BN, sheet by RPBE → calculated smallest valence-to-conduction band gap at the same k-point 4.694 eV
NNbTi (space group #31) by r²SCAN (remark: doubtful: it includes the strain energy of another functional's geometry) → ΔE_f -1.29 eV atom⁻¹
Pd₂PtRuSi₄ (space group #6) by BLYP → N(E) within ~0.2 eV of E_F 0.408 states/eV per atom
BiGaIn₂Sb₂ (space group #44) by GGA-PBEsol → cell parameter a 4.569 Å, cell length b 4.592 Å, unit cell dimension c 19.25 Å, mass per unit volume 6.181 g/cm³, avg. NN distance r_NN 2.767 Å, minimum first-shell coordination distance d_min of Ga 2.702 Å
Pb3ZrSn2O9 (space group Cm) by GGA-PBE (remark: doubtful: it includes the strain energy of another functional's geometry) → ΔE_f -1.79 eV atom⁻¹
W3MoSe8 (space group Imm2), -1% biaxial strain in the (001) plane by PBE+D3(BJ) (remark: doubtful) → electron effective mass 0.45 m₀
Al₃AsP₂ (space group #25), strained +2.4% in shear between [001] and [100] by GFN1-xTB (tight binding) → softest optical mode frequency at q = 0 (negative if unstable) 63.25 cm-1
baddeleyite-type NbNO (space group P21/c), -1.5% uniaxial strain along [001] by GGA-PBE → volume per atom 10.7 A^3/atom; vs lab value: unstrained NbNO (P21/c): volume 10.65 Å³/atom (diffraction)
C₅PbSi₄ (space group #160), -1.2% (0001) biaxial strain by HSE → calculated band gap 1.07 eV
GeSi₂ (space group #8), uniaxial strain ∥ [001]: -0.75% by GGA-PBE → cell parameter a 14.64 Å, cell length b 3.926 Å, unit cell dimension c 9.307 Å, mass per unit volume 3.326 g/cm³, avg. NN distance r_NN 2.386 Å, minimum first-shell coordination distance d_min of Si 2.362 Å
ordered In₀.₅Ga₀.₅As (space group #156), +0.8% (0001) biaxial strain by GGA-PBEsol → softest optical mode frequency at q = 0 (negative if unstable) 35.72 cm-1
Cd₅Te₆Zn (space group #146) by HSE06@PBE → calculated band gap 1.54 eV